Task: estimate the r²SCAN result for Ge incorporated on the vanadium sublattice (Ge_V) in scheelite lutetium vanadate (1 in 4).
Answer: substitutional energy 4.99 eV

Q: What does r2SCAN+D3(BJ)-ATM give for Ag5Al2 (space group R-3m, No. 166)?
A: The density of states within about 0.2 eV of the Fermi energy is 0.256 states/eV per atom.

Task: estimate the r²SCAN result for the (100) surface of ZrV2B2 (space group I4/mmm, No. 139) (10.2 Å film) (remark: doubtful: it includes the strain energy of another functional's geometry).
Answer: surface energy 3.21 J/m^2

Task: estimate the N12-SX result for hexagonal gallium(II) telluride.
Answer: theoretical maximum bandgap in the neighbourhood of the Fermi energy 0.921 eV and theoretical HOMO-LUMO gap 0.921 eV
Experimentally, GaTe (P63/mmc) has a smallest direct gap of 1.45 eV (film, optical transmission).

Q: What does r²SCAN give for CaB2C2 (space group I4/mcm, No. 140)?
A: The theoretical band gap is 0.67 eV.

Task: estimate the r²SCAN result for the (110) surface of Rh8Cu (space group I4/mmm, No. 139) (11.3 Å film).
Answer: WF 5.09 eV

Q: What does HSE06 give for a neutral Ba vacancy in BaSrTiSe4 (space group P21/m) (28-atom cell)?
A: The theoretical maximum bandgap in the neighbourhood of the Fermi energy is 2.517 eV and the theoretical HOMO-LUMO gap is 0.000 eV.

Task: estimate the HSE06 result for P substituting for N in Ba3NiN2O (space group P4/mmm) (1 in 8) (remark: doubtful: the cells may be in different spin or electronic states, so their differences needn't come from the stated change).
Answer: theoretical maximum bandgap in the neighbourhood of the Fermi energy 1.561 eV, theoretical HOMO-LUMO gap 1.561 eV and total magnetic moment per cell 4 μB

Q: What does r2SCAN+rVV10 give for a neutral vacant Mo site (Va_Mo) in ordered W0.6Mo0.4Ge0.2Si1.8 (space group Fmm2, No. 42) (45-atom cell, from the pure elements)?
A: The defect formation enthalpy ΔH_f is 3.83 eV.

Task: estimate the MACE-MPA-0 (machine-learned potential) result for DyNiIn2 (space group Cmcm, No. 63).
Answer: V/N 20.9 A^3/atom

Q: What does HSE06 give for Hf3PTe3 (space group P21/m, No. 11)?
A: The theoretical band gap is 0.00 eV.

Task: estimate the MS-PBEl result for Fe2Ru3CoAl6 (space group Amm2) (remark: doubtful: it includes the strain energy of another functional's geometry).
Answer: formation energy referenced to the Cmmm phases of Fe5CoAl6 and Ru5CoAl6 -22.92 meV atom⁻¹

Q: What does PBEsol+U give for a neutral O vacancy (site 1 of 5) in Ca2VMnO7 (space group Cm) (33-atom cell)?
A: The total magnetic moment per cell is 8 μB and the largest local magnetic moment (spin contribution) is 2.870 μB.

Task: estimate the HISS+SOC result for the (010) surface of Sr2Cu2HfSe5 (space group C2/m, No. 12) (4.0 Å film).
Answer: electron affinity 2.87 eV

Task: estimate the PBEsol result for a neutral vanadium-on-Hf antisite (site 2 of 3) in Hf3VC2As2 (space group P3m1, No. 156) (32-atom cell, from the pure elements).
Answer: defect formation enthalpy ΔH_f 1.18 eV

Task: estimate the PBEsol result for ordered Ba0.5Sr1.5Cu2O3 (space group P1, No. 1) (remark: doubtful: two programs disagree under PBEsol).
Answer: hole effective mass (harmonic mean over directions) 3.588 m₀

Task: estimate the HSE03 result for a film, in (100) orientation, of Ta6Ru5Rh (about 12 Å thick ({110} on the underlying tetragonal axes), with Mn for the outermost Ru) (remark: doubtful).
Answer: WF 4.34 eV

Task: estimate the BLYP result for K2Te5 (space group C2/m, No. 12).
Answer: theoretical maximum bandgap in the neighbourhood of the Fermi energy 0.309 eV and theoretical HOMO-LUMO gap 0.309 eV

Q: What does r2SCAN+D3(BJ) give for Mo3VS2Se6 (space group Pm)?
A: The average bond length from S to its 3 closest atoms is 2.415 Å.

Task: estimate the r²SCAN result for the (100) surface of Zr4NiGa (space group I422, No. 97) (10.0 Å film).
Answer: density of states within about 0.2 eV of the Fermi energy 1.164 states/eV per atom

Task: estimate the r2SCAN+D3(BJ)-ATM result for Al incorporated on the Hg sublattice (Al_Hg) in CuHgF5 (space group C2/m, No. 12) (1 in 4).
Answer: total magnetic moment per cell 1 μB and largest local magnetic moment (spin contribution) 1.148 μB

Task: estimate the HSE06 result for Mg incorporated on the Pt sublattice (Mg_Pt) in L12 PtCu3 (1 in 8).
Answer: substitutional energy 0.05 eV

Q: What does r²SCAN give for the (010) surface of Pt4NiGa (space group Cmmm, No. 65) (11.1 Å film)?
A: The mean distance to the closest neighbouring atom is 2.597 Å, the film thickness (nucleus to nucleus) is 9.015 Å and the shortest interatomic distance is 2.569 Å.

Q: What does vdW-DF-cx give for Re incorporated on the Zn sublattice (Re_Zn) in ZnSnSb2 (zinc tin antimonide) (space group I-42d, No. 122) (1 in 8) (remark: doubtful: it includes the strain energy of another functional's geometry)?
A: The substitutional energy is 2.96 eV.

Q: What does r2SCAN+rVV10 give for the (110) surface of MnGa2O4 (manganese gallium oxide) (space group C2/m, No. 12) (8.6 Å film) (remark: not the ground state)?
A: The electron affinity is 3.91 eV.

Q: What does HSE03 give for the (100) surface of Li2BaAs2 (space group I4/mmm, No. 139) (13.5 Å film)?
A: The theoretical smallest valence-to-conduction band gap at the same k-point is 0.810 eV.

Task: estimate the PBEsol result for Rh incorporated on the vanadium sublattice (Rh_V) in paramontroseite vanadium(IV) oxide (1 in 8).
Answer: density of states within about 0.4 eV of the Fermi energy 0.492 states/eV per atom, spin polarization near E_F 66.12 %, total magnetic moment per cell 5.928 μB and largest local magnetic moment (spin contribution) 0.888 μB

Q: What does HSE06 give for a neutral C-on-Si antisite (4-fold site) in Si5C3 (space group I-42m) (32-atom cell)?
A: The theoretical maximum bandgap in the neighbourhood of the Fermi energy is 1.037 eV and the theoretical HOMO-LUMO gap is 1.037 eV.

Q: What does LDA give for the (11-20) surface of BeHgS2 (space group R3m) (3.7 Å film) (remark: doubtful: it includes the strain energy of another functional's geometry)?
A: The surface energy is 0.41 J/m^2.

Q: What does r2SCAN+rVV10 give for Ni incorporated on the Cu sublattice (Ni_Cu) in ScTiCu4GaAl (space group P4/mmm, No. 123) (1 in 16)?
A: The substitutional energy is -0.52 eV.

Task: estimate the PBEsol result for a (010) film of Ca2Pt2Cd (about 9 Å thick).
Answer: density of states within about 0.2 eV of the Fermi energy 0.399 states/eV per atom

Q: What does TM give for Pd incorporated on the Ag sublattice (Pd_Ag) in Au2AgSn (space group P4/mmm, No. 123) (1 in 8)?
A: The density of states within about 0.4 eV of the Fermi energy is 0.308 states/eV per atom.